| crystal | space group | system | theory | result | measured |
|---|---|---|---|---|---|
| GdMgPd | P-62m, hexagonal | - | DFT (PBE) | enthalpy of formation -0.67 eV atom⁻¹ | - |
| Bi2CoFeO6 | P4mm, tetragonal | - | DFT (PBEsol) | maximum magnetic moment on an individual atom 3.23 μB; saturation magnetization 0.09 T; energy gain of the FM state over the most stable alternative spin configuration -350 meV per magnetic atom | - |
| Ni6ZnSn | Fm-3m | - | r2SCAN meta-GGA | rigidity modulus 84 GPa; Young modulus 220 GPa | - |
| cobalt(II) metavanadate | C2, monoclinic | - | r2SCAN+U | enthalpy of formation -2.10 eV atom⁻¹ | - |
| Br2GaGeI3 | P-1, triclinic | - | r2SCAN+D4 | net magnetic moment μ 0.00 μB/atom | - |
| FeRbS4V | I-4, tetragonal | - | r2SCAN meta-GGA | net magnetic moment μ 0.00 μB/atom | - |
| NaPbI3 | R3c | - | HSE06 hybrid DFT | theoretical minimum direct band gap 2.98 eV | - |
| Cl5Ta3Te2 | P-1, triclinic | - | r2SCAN+rVV10 | volume per atom 23.9 Å3/atom | - |
| CsRbHgCl4 | Ama2 | - | HSE06 hybrid DFT | theoretical band gap 4.44 eV | - |
| ilmenite cobalt titanium trioxide | - | - | DFT (PBE) | volume per atom 10.4 Å3/atom | volume = 10.31 Å³/atom (diffraction) |
| BaPtSi | P2_13, cubic | - | HSE06 hybrid DFT | theoretical band gap 0.00 eV | - |
| AsCl6Cs2In | Fm-3m, cubic | gap: HSE06, wavelength: 589, thickness: 500 | r2SCAN+rVV10 | theoretical Kane energy at the minimum direct band gap 9.71 eV | - |
| AlAuHf | R3m, rhombohedral | - | r2SCAN meta-GGA | enthalpy of formation -0.48 eV atom⁻¹ | - |
| rutile NiF2 | P42/mnm | - | r2SCAN+U | volume per atom 11.1 Å3/atom | volume = 11.11 Å³/atom (diffraction) |
| dinickel orthosilicate olivine | - | - | r2SCAN+U | ρ 4.89 g/cm3; signed distance to the hull of all other phases (positive above) -8 meV atom⁻¹ | density = 4.917 g/cm³ (olivine, X-ray density) |
| calcium magnesium tungstate | P2_1/c, monoclinic | - | r2SCAN meta-GGA | rigidity modulus 86.9 GPa; Young modulus 219 GPa | - |
| BeNNa | Cmce, orthorhombic | - | r2SCAN+rVV10 | bulk modulus K 84 GPa | - |
| cesium tetraiodogallate | Pnma, orthorhombic | - | HSEsol | net magnetic moment μ 0.00 μB/atom | - |
| Cu2S4SrTh | Pc, monoclinic | - | HSE06 hybrid DFT | theoretical band gap 2.41 eV | - |
| gallium orthotantalate | I4_1md, tetragonal | - | r2SCAN meta-GGA | volume per atom 10.8 Å3/atom | - |
| CuF4Rb | Cmcm, orthorhombic | - | r2SCAN meta-GGA | theoretical minimum direct band gap 1.33 eV | - |
| Au6CaSi2 | I4/mmm, tetragonal | - | r2SCAN meta-GGA | volume per atom 18.3 Å3/atom | - |
| Ba2Be3O4Te | P6_3/mmc, hexagonal | - | DFT (PBE) | net magnetic moment μ 0.00 μB/atom | - |
| BaZnOS | Cmcm | - | HSEsol | net magnetic moment μ 0.00 μB/atom | - |